Computed values

[HSE] monoclinic Bi2InO4F (space group C2/m), +1.6% biaxial (001) strain at constant perpendicular cell length: strong optical absorption onset E_onset at 10 μm⁻¹ = 4.333 eV, reflectivity at 589 nm = 15.71 %, 589 nm refractive index = 2.313, optical constant k at λ = 589 nm = 0.000, 193 nm refractive index = 2.316, optical constant k at λ = 193 nm = 1.405
[optB88-vdW] orthorhombic Sr9Cd4Bi9 (space group Pbam), biaxially strained by -1% in the (010) plane: near-Fermi-level density of states (DOS, window half-width ≈ 0.4 eV) = 0.285 states/eV per atom, ΔE vs. the undeformed cell = 1.243 meV/atom, average in-plane stress (tensile positive) = -0.589 GPa
[MS1] BiTe (space group F-43m): V/N = 45.5 Å³ per atom; vs measured: BiTe (P-3m1): volume 33.89 Å³/atom (diffraction)
[GGA-PBEsol] Cd6S2Se3Te (space group Pm): electron effective mass m* = 0.06 m_e
[r2SCAN+D3(BJ)] monoclinic C10H4Cl4N2O2 (space group C2/c): V/N = 13.3 Å³ per atom; vs measured: volume 13.57 Å³/atom (173 K, diffraction)
[HSEsol] orthorhombic HCl (space group Pnma): calculated band gap Eg = 7.18 eV
[rigid-ion Morse (force field)] rock-salt SrO (space group Fm-3m): V/N = 17.0 Å³ per atom; vs measured: volume 17.19 Å³/atom (298 K, diffraction)
[SCAN] YPt2P2 (space group P4/nmm): near-Fermi-level density of states (DOS, window half-width ≈ 0.2 eV) = 0.208 states/eV per atom
[HSE06+D3(BJ)] monoclinic C5H5NO3S (space group P21/c), at 6 GPa: V/N = 8.0 Å³ per atom; vs measured: C5H5NO3S (P21/c) at ambient pressure: volume 10.26 Å³/atom (298 K, diffraction)
[GGA-PBEsol] trigonal Cd4S2SeTe (space group P3m1), -3% uniaxial strain parallel to [0001] (remark: without LO-TO splitting): highest-frequency Γ mode without LO–TO splitting = 289 cm⁻¹
[GGA-PBEsol] TaCoIr (space group Pmm2): E_f = -0.44 eV/atom
[HSE06+D3] orthorhombic Ti2Br5I (space group Amm2): V/N = 31.4 Å³ per atom
[GGA-PBEsol] orthorhombic BaPrAlO4 (space group Cmcm): largest single-site spin moment (m_max) = 1.903 μB, E − E(I4mm ordering) = 4.614 meV/atom
[HSE] cubic NbPt2 (space group Fd-3m): V/N = 16.3 Å³ per atom; vs measured: NbPt2 (Immm): volume 15.60 Å³/atom (diffraction)
[r²SCAN] tetragonal HfRu5Al4 (space group P4/mmm), at 5 GPa: length of lattice vector a = 3.037 Å, c = 14.88 Å, mass per unit volume = 9.580 g/cm3, mean NN distance = 2.601 Å, average distance from the Hf site to its 8 nearest neighbors = 2.696 Å
[r2SCAN+rVV10] monoclinic MoTlOCl4 (space group C2), +1% uniaxial strain parallel to [001]: length of lattice vector a = 11.78 Å, unit-cell parameter b = 4.014 Å, c = 7.415 Å, mass per unit volume = 4.620 g/cm3, mean NN distance = 2.291 Å, smallest first-neighbour distance of oxygen = 1.696 Å
[MN15] thortveitite-type Mn2V2O7, biaxially strained by -1.6% in the (001) plane: magnetic moment = 0.91 Bohr magnetons per atom
[r²SCAN] monoclinic K2Ti4O9 (space group C2/m), +1.2% uniaxial strain parallel to [010]: directionally averaged hole effective mass (harmonic mean) = 4.790 m_e, ΔE vs. the undeformed cell = 1.080 meV/atom, uniaxial normal stress (compression negative) = 2.161 GPa
[HSE06+D3(BJ)] C4H16Cl4FeN2 (space group P21/c), at 0.5 GPa: magnetic moment = 0.15 Bohr magnetons per atom
[HSEsol+SOC] NiCuAl2 (space group Cmme): calculated band gap Eg = 0.00 eV
[r²SCAN] cubic Sc2GeTe4 (space group Fd-3m): bulk elastic modulus = 43 GPa
[r²SCAN] orthorhombic Nb2WVSe8 (space group Cmmm): E_f = -0.62 eV/atom
[Stillinger-Weber (force field)] Hg2Zn5S4Se3 (space group R3m): V/N = 22.5 Å³ per atom
[r2SCAN+D3(BJ)] tetragonal CBrN (space group I4mm): electron effective mass m* = 0.74 m_e
[GGA-PBEsol] Ni2Ag3Cu2 (space group C2/m): mean radius of the first coordination shell around the nickel site = 2.398 Å
[r²SCAN] orthorhombic MnFe3Co3 (space group Fmm2), uniaxial [010] strain of +2.4%, laterally clamped: mean NN distance = 2.444 Å, smallest first-neighbour distance of cobalt = 2.424 Å, longest center-to-vertex distance in the Co coordination polyhedron = 2.522 Å
[PET-OMat-S (machine-learned potential)] CdO (space group Fm-3m), +1% biaxial strain in the (001) plane: V/N = 13.8 Å³ per atom; vs measured: unstrained CdO (Fm-3m): volume 12.95 Å³/atom (diffraction)
[GGA-PBEsol] Fr2CuCl5 (space group P4/mmm): magnetic moment = 0.09 Bohr magnetons per atom
[GGA-PBEsol] CrSe (space group P63/mmc): magnetic moment = 1.67 Bohr magnetons per atom
[MACE-MPA-0 (machine-learned potential)] hexagonal Sc6Bi2P (space group P-62m): arithmetic mean of the Voigt and Reuss shear moduli = 44.64 GPa, VRH Young's modulus = 110.0 GPa, elastic constant C11 = 122.6 GPa, elastic constant C12 = 46.16 GPa, elastic constant C13 = 42.50 GPa, elastic constant C33 = 108.9 GPa
[OFR2] triclinic C23H12F3NO6S4 (space group P-1), at 2 GPa: directionally averaged hole effective mass (harmonic mean) = 4.223 m_e
[PET-MAD-S 1.6 (machine-learned potential)] tetragonal Li3BiTe4 (space group I4/mmm): lowest zone-centre optic mode frequency (negative when imaginary) = -33.98 cm⁻¹